Task: estimate the PBEsol result for TiTa$_3$C$_4$ (space group Pm-3m, cubic).
Answer: K$_0$ 329 GPa

Task: estimate the LDA result for gamma-MoC (space group P-6m2).
Answer: electronic DOS in a window of about ±0.2 eV centered on the Fermi energy 0.212 states/eV per atom and ⟨v$_F$⟩ 5.649 10⁵ m/s

Q: What does PBEsol give for anti-rutile Ti$_2$N (+1.6% uniaxial deformation along [110])?
A: The electronic DOS in a window of about ±0.2 eV centered on the Fermi energy is 0.481 states/eV per atom, the Drude plasma energy ħω_p averaged over directions is 3.805 eV, the direction-averaged resistivity scaling figure of merit (ρ$_{0λ}$) is 12.99 10⁻¹⁶ Ω m², the strain energy per atom is 3.541 meV/atom and the σ$_{uniaxial}$ (tensile > 0) is 5.837 GPa.

Task: estimate the PBEsol result for GaBP$_2$ (space group P3m1, trigonal).
Answer: heat of formation -0.15 eV per atom

Task: estimate the PBE result for L12 Ag3Au (space group Pm-3m) (on the lattice of Ag3In).
Answer: calculated E$_g$ 0.00 eV

Task: estimate the PBE result for delafossite CuAlO2 (space group R-3m) (+1% biaxial strain in the (0001) plane).
Answer: calculated E$_g$ (direct) 2.672 eV

Q: What does PET-OMAD-S (machine-learned potential) give for TaYO$_4$ (space group I4$_1$/amd, tetragonal)?
A: The atomic volume is 14.4 Å^3/atom.
In the lab, TaYO4 (P2/c) shows a volume of 12.22 Å³/atom (diffraction).

Task: estimate the PBEsol result for TiSiC2 (space group R3m) (+1.5% biaxial strain in the (0001) plane, other dimensions held).
Answer: strain energy per atom 7.052 meV/atom and mean in-plane stress σ$_∥$ (positive = tensile) 6.491 GPa